Simulation summary

Task: estimate the HSE06 result for Pd2TiIn (space group Fm-3m).
Answer: volume 16 Å³ per atom

Q: What does LAK give for BeAl6O10 (beryllium hexaaluminate) (space group P2_1/c)?
A: The volume is 9 Å³ per atom.

Q: What does LDA give for PtAs2 (platinum diarsenide) (space group Pa-3)?
A: The volume is 17 Å³ per atom.
Measurements on it find a volume of 17.71 Å³/atom (diffraction).

Q: What does B3LYP give for Na3Li(SO4)2·6H2O (space group R3c)?
A: The volume is 10 Å³ per atom.